Calculated properties

With r2SCAN+D4, we obtain for WZ InP (+2% [0001] uniaxial strain, lateral dimensions fixed) a theoretical band gap of 0.96 eV. Experiment gives InP (P63mc) a band gap of 1.42 eV (nanostructure, 300 K, photoluminescence). With r2SCAN, we obtain for YInTaNbO8 in P2 a hole mass (harmonic mean over directions) of 1.930 m_e. With MS2, we obtain for NiCoGeSi in #6 (remark: doubtful: it includes the strain energy of another functional's geometry) a formation energy of -0.36 eV per atom. With r2SCAN+SOC, we obtain for LiBiO2 in R-3m a volume of 13.4 Å³ per atom. Experimentally, LiBiO2 (Ibam) has a volume of 14.51 Å³/atom (diffraction).